formula, symmetry, system, theory, remark, result, expt.
Cu3GaS6, Cmmm, -, PBEsol, doubtful, volume per atom 17 Å3/atom, -
triclinic BeAg2GeTe3S, No. 1, -, rMGGAC, -, electron effective mass m* 0.37 m0, -
YNi4B, P6/mmm, at 10 GPa, PBEsol, -, theoretical Eg 0.0 eV, "YNi4B (P6/mmm) at ambient pressure: band gap = 0 eV (a metal, no gap)"
HfRhCuZn, I-4m2, -, LDA, -, D(E) averaged from about 0.2 eV below to about 0.2 eV above EF 0.435 states/eV per atom; average Fermi velocity 2.584 10⁵ m/s, -
BaYSe2Cl, P4/mmm, -, LDA, -, electron effective mass m* 0.34 m0, -
Cr2AsTe6, P-31m, -, PBEsol, -, volumetric mass density 6.905 g/cm³; mean nearest-neighbor separation 2.676 Å; unit-cell edge length a 6.833 Å; lattice parameter c 5.618 Å; average distance from the As site to its 6 nearest neighbors 2.834 Å, -
monoclinic MnGeO3, -, spins ferromagnetic, HSE06, -, highest spin magnetic moment among all atomic sites 4.599 μ_B, "MnGeO3 (C2/c): ordered moment = 4.29 μB (for Mn, 4 K, neutron powder diffraction)"
tetragonal Ag2Al3, No. 139, -, r2SCAN, -, volumetric mass density 6.001 g/cm³; mean nearest-neighbor separation 2.842 Å; unit-cell edge length a 2.846 Å; lattice parameter c 20.26 Å; average distance from the Ag site to its 12 nearest neighbors 2.852 Å, -
tetragonal Fe2CrCSn, No. 123, +1% biaxial strain in the (001) plane, MACE-MPA-0 (machine-learned potential), -, volume per atom 12 Å3/atom, -
inverse Heusler Mn2CoGe, No. 216, +1.2% uniaxial strain along [110], PBEsol, doubtful, magnetic moment per atom 0.8 μB per atom, "unstrained Mn2CoGe (F-43m): saturation moment per atom = 0.7475 μB (polycrystal, 5 K, SQUID)"
tetragonal Cs2NiF5, No. 123, -, LDA+U, -, magnetic moment per atom 0.0 μB per atom, -
ScNi2TaO6, R3, -, AM05, -, magnetic moment per atom 0.0 μB per atom, -
orthorhombic Ta4IrZn3, No. 47, -, r2SCAN+rVV10, -, D(E) averaged from about 0.2 eV below to about 0.2 eV above EF 0.448 states/eV per atom, -
CH5NS2, Pc, at 4 GPa, r2SCAN+D3(BJ), -, volume per atom 11 Å3/atom, -
orthorhombic Fe2CoPt2Ni3, No. 47, at 8 GPa, SevenNet-0 (machine-learned potential), -, volume per atom 12 Å3/atom, -
orthorhombic Pt3Ge, No. 74, -, RPA@r2SCAN, -, formation energy from the elements -0.3 eV per atom, -